Computed values

DFT (r2SCAN) predicts that the point defect Bi_{Hg} in MgCdHg2Se4 (space group I-42m, No. 121) (doped with 10% bismuth) has an a-axis length of 6.180 Å, a lattice parameter c of 12.18 Å, an average nearest-neighbor distance at the 4-coordinate dopant site of 2.834 Å and a change in average atomic volume of 1.954 %.
DFT (r2SCAN) predicts that the point defect Pb_{Sn} in Na2CdSnTe4 (space group I-4, No. 82) (1/4 substitution) has an a-axis length of 7.255 Å, a lattice parameter c of 11.73 Å, an average nearest-neighbor distance at the 4-coordinate dopant site of 2.860 Å and a change in average atomic volume of 0.678 %.
r²SCAN+D3(BJ) gives the point defect S_{I} (site 2 of 5) in NbI5 (space group P2_1/c, No. 14) (1/20 substitution) an a-axis length of 10.68 Å, a b lattice parameter of 6.380 Å, a lattice parameter c of 14.05 Å, an average distance from the dopant site to its nearest neighbor of 2.151 Å and a change in average atomic volume of -2.593 %.
DFT (r2SCAN) predicts that the point defect Si_{As} in Pd3As (space group P1, No. 1) (1/8 substitution) has an a-axis length of 4.833 Å, a b lattice parameter of 7.501 Å, a lattice parameter c of 7.480 Å, an average nearest-neighbor distance at the 9-coordinate dopant site of 2.489 Å and a change in average atomic volume of -0.782 %.
DFT (r2SCAN) predicts that Sn substituting for Ga in Ca2GaAl2 (space group C2/m) (1 in 6) has an a-axis length of 10.96 Å, a b lattice parameter of 4.504 Å, a lattice parameter c of 11.14 Å, an average nearest-neighbor distance at the 4-coordinate dopant site of 2.807 Å and a change in average atomic volume of 1.392 %.
rVV10 predicts that Nb2WReSe8 (space group Pmm2, No. 25) has an a-axis length of 3.455 Å, a b lattice parameter of 12.82 Å and a lattice parameter c of 5.923 Å.
DFT (r2SCAN) gives Zr3AlC2 MAX phase (space group P63/mmc) an a-axis length of 3.335 Å and a lattice parameter c of 19.93 Å. When it is measured, a = 3.329, c = 20.011 Å (312 MAX phase, ceramic, XRD).
DFT (r2SCAN) predicts that the point defect Au_{Pd} (next to 8 Pd and 4 Pt) in Pt2Pd3 (space group I4/mmm, No. 139) (1/15 substitution) has an a-axis length of 2.776 Å, a lattice parameter c of 19.62 Å, an average nearest-neighbor distance at the 12-coordinate dopant site of 2.794 Å and a change in average atomic volume of 0.681 %.
DFT (PBEsol) predicts that a thin film exposing the (100) face of Rb2MgHF3 (t_film ≈ 10 Å, surface ∥ parent {100}_tet) has an a-axis length of 4.071 Å, a b lattice parameter of 13.77 Å and a thickness between the outermost atoms of 8.210 Å.
DFT (r2SCAN) gives Cs2Hg3I8 (space group P1) an a-axis length of 7.515 Å, a b lattice parameter of 7.905 Å and a lattice parameter c of 11.79 Å.
DFT (r2SCAN) gives TlSe-type InGaSe2 an a-axis length of 8.230 Å and a lattice parameter c of 6.096 Å. When it is measured, a = 8.051, c = 6.317 Å (X-ray diffraction).
DFT (r2SCAN) gives Mg4Pt2Ag (space group R-3m, No. 166) an a-axis length of 4.511 Å and a lattice parameter c of 21.44 Å.